{"compound": "Al2S3", "space_group": "R-3c", "method": "LDA", "volume per atom [Å3/atom]": 16.7}
{"compound": "Ga2SeS", "space_group": "P3m1", "system": "-1% uniaxial strain along [11-20]", "method": "PET-OMat-S+D3(BJ) (machine-learned potential)", "volume per atom [Å3/atom]": 22.8}
{"compound": "HfPbO3", "space_group": "Cm", "experimental value": "HfPbO3 (Pbam): volume = 13.97 Å³/atom (diffraction)", "method": "PBE", "volume per atom [Å3/atom]": 14.7}
{"compound": "Sn3GeO8", "space_group": "C2/m", "system": "-0.8% uniaxial strain parallel to [010]", "method": "rigid-ion Morse (force field)", "volume per atom [Å3/atom]": 11.2}